Calculated properties

crystal; symmetry; case; method; remark; result; experimental value
AgCs₂Cl; No. 63; -; DFT-LDA; -; bulk modulus 15 GPa; -
Ti₄GePN₂; No. 187; -; PET-OMat-S (machine-learned potential); -; bulk modulus 173 GPa; -
AlInSc₂N₄; No. 166; (0001) plane strained biaxially by +1.5%; rMS-RPBEl; -; volume 11.4 Å³/atom; -
K3NaMoWO8; P3m1; -; TASK; doubtful; hole mass (harmonic mean over directions) 3.776 m_e; -
AuCa₃N; No. 221; -2.4% strain applied along the [001] axis; MS-PBEl; -; volume 22.8 Å³/atom; unstrained AuCa3N (Pm-3m): volume 22.42 Å³/atom (diffraction)
CdLaSi; No. 194; -; HSE06 hybrid DFT; -; volume 25.0 Å³/atom; -
Mg₃LiSc₈; No. 8; -; r2SCAN meta-GGA; -; volume 23.6 Å³/atom; -
Cr₂La₂O₃Se₂; No. 139; -; r2SCAN meta-GGA; not the ground state; lowest optical phonon at the zone centre (negative if imaginary) 62.62 cm⁻¹; -
Ca₂S₃O₃; No. 5; -; HSE06 hybrid DFT; -; hole mass (harmonic mean over directions) 0.974 m_e; -
Cd3Zn3S2Se4; P3m1; -0.8% uniaxial strain along [1-100]; HSE06 hybrid DFT; -; volume 24.8 Å³/atom; -
ZnAu₂Ni; No. 123; -; rMS-RPBEl; -; "density of states within about 0.2 eV of the Fermi level 0.280 states/eV per atom; mean Fermi velocity 4.784 10⁵ m/s"; -
ordered Hf₀.₅Ti₀.₅S₂; No. 164; (0001) plane strained biaxially by +3.6%; r2SCAN0; -; calculated smallest direct gap 1.936 eV; -
InGa2SbAs4; Pmm2; on the lattice of InGa2AlAs4; MACE-MPA-0 (machine-learned potential); -; lowest optical phonon at the zone centre (negative if imaginary) -38.30 cm⁻¹; -
Au2InSn2Sb; P-4m2; -; r2SCAN meta-GGA; -; resistivity times mean free path, ρλ (along c) 12.53 10⁻¹⁶ Ω m²; -
η-Mn₃N₂; -; (001) plane strained biaxially by +3%; r2SCAN meta-GGA; -; volume 11.1 Å³/atom; -
NaAuO2; Cmcm; -; AM05; -; calculated smallest direct gap 1.692 eV; -
Ti₆Si₂C; No. 189; -; r2SCAN meta-GGA; -; volume 14.1 Å³/atom; -
Ba₄O₃; No. 215; (111) plane strained biaxially by +3.6%; r2SCAN meta-GGA; without LO-TO splitting; top optical phonon 320 cm-1; -
ZrTiGe₂Si₂; No. 22; -; PET-MAD-S 1.6 (machine-learned potential); without LO-TO splitting; top optical phonon 372 cm-1; -
Ta4Nb3Ti; P4/mmm; -; DFT-LDA; -; density of states within about 0.2 eV of the Fermi level 1.640 states/eV per atom; -
PbSi₃CGe₃; No. 25; (100) plane strained biaxially by +1.2%; GFN1-xTB (tight binding); -; "energy relative to the unstrained cell 2.976 meV/atom; mean in-plane stress, positive in tension 1.796 GPa"; -
AgCuN₂C₂O₂; No. 12; -; r2SCAN+D3(BJ); doubtful: the cell and its end members may not have kept one structure; energy of mixing from AgNCO and CuNCO in the Cmcm structure -8.845 meV/atom; -
Ca2BiSbO6; R-3; on the lattice of Ba2BiSbO6; MACE-MPA-0 (machine-learned potential); without LO-TO splitting; top optical phonon 564 cm-1; -
AlAgSiS₄; No. 82; -; DFT-LDA; without LO-TO splitting; top optical phonon 526 cm-1; -
CoS; No. 194; cell parameters taken from TaS; r2SCAN meta-GGA; -; "density of states within about 0.2 eV of the Fermi level 0.511 states/eV per atom; mean Fermi velocity 3.156 10⁵ m/s; spin polarisation near the Fermi level -26.78 %; largest spin moment on one atom 2.434 μB"; -
SnAu; No. 166; -; MS1; -; volume 22.2 Å³/atom; SnAu (P63/mmc): volume 22.35 Å³/atom (diffraction)
SnPd; No. 194; -; PBEsol+DMFT; -; "largest lasting moment of a d shell in the paramagnet 0.021 μB; largest instantaneous moment of a d shell 0.712 μB; mass enhancement of the quasiparticles 1.020"; -
ZrTiNiSi3; Amm2; -; r2SCAN meta-GGA; -; density of states within about 0.2 eV of the Fermi level 0.726 states/eV per atom; -
SnZn₂O₄; No. 65; -; HSE06 hybrid DFT; -; calculated smallest direct gap 2.624 eV; -
BaAs2Bi; C2/m; -; HSE06 hybrid DFT; -; calculated smallest direct gap 1.011 eV; -
InAuMg; No. 216; cell parameters taken from MgPtIn; r2SCAN meta-GGA; -; "density of states within about 0.2 eV of the Fermi level 0.361 states/eV per atom; mean Fermi velocity 11.56 10⁵ m/s"; -
LuLaC2; R-3m; -; DFT (PBEsol); -; "elastic constant C33 166.8 GPa; elastic constant C44 15.51 GPa; Drude plasma energy (mean over directions) 4.548 eV; Drude plasma energy (in the basal plane) 4.477 eV; Drude plasma energy (along c) 4.685 eV; resistivity times mean free path, ρλ (mean over directions) 8.580 10⁻¹⁶ Ω m²"; -